Simulation summary

According to GGA-PBEsol, Ga3BN2P2 [P-4m2] has a mean atomic volume of 13.3 A^3/atom.
According to PET-OMat-S (machine-learned potential), post-perovskite magnesium metasilicate (-1% uniaxial strain parallel to [010]) has a mean atomic volume of 8.4 A^3/atom. As measured, unstrained MgSiO3 (Pbca) has a volume of 10.40 Å³/atom (diffraction).
According to HSE, CrC [Fm-3m] has a mean atomic volume of 8.9 A^3/atom.
According to HSE06+D3(BJ), AuNO2F6 [P2/m] has a mean atomic volume of 13.8 A^3/atom.
According to r²SCAN, Cu2As [Fm-3m] has a mean atomic volume of 15.1 A^3/atom. When Cu2As (P4/nmm) is measured, the volume is 14.21 Å³/atom (diffraction).
According to PET-OMAD-S (machine-learned potential), cubic niobium stannide has a mean atomic volume of 18.2 A^3/atom. Experiment gives Nb3Sn (Pm-3n) a volume of 18.33 Å³/atom (diffraction).
According to r2SCAN+D4, ordered GaAs0.5Sb0.5 [Cm] (-3% uniaxial strain parallel to [100]) has a mean atomic volume of 24.9 A^3/atom.
According to r2SCAN+D4, InGa3AlP5 [Imm2] has a mean atomic volume of 21.1 A^3/atom.
According to r²SCAN, LaKTe2 [R-3m] has a mean atomic volume of 39.3 A^3/atom. As measured, LaKTe2 (R-3m) has a volume of 38.36 Å³/atom (diffraction).
According to HSE, B5P2As2Sb [R3m] has a mean atomic volume of 13.6 A^3/atom.
At the GGA-PBEsol level, ZrAl2ZnN4 [Pm] shows a mean atomic volume of 11.9 A^3/atom.
According to revTPSS, WRu2Li [Fm-3m] has a mean atomic volume of 13.5 A^3/atom.
According to HSE06+D3, Hf3SeS4Te [P1] has a mean atomic volume of 25.0 A^3/atom.
According to PET-OMat-S (machine-learned potential), Bi3GaZr2 [P-4m2] has a mean atomic volume of 25.0 A^3/atom.
At the r2SCAN+D3(BJ)-ATM level, VMoSi4 [C2/m] shows a mean atomic volume of 12.8 A^3/atom.
According to AM05, V3Mo3Ge2 [R32] has a mean atomic volume of 13.9 A^3/atom.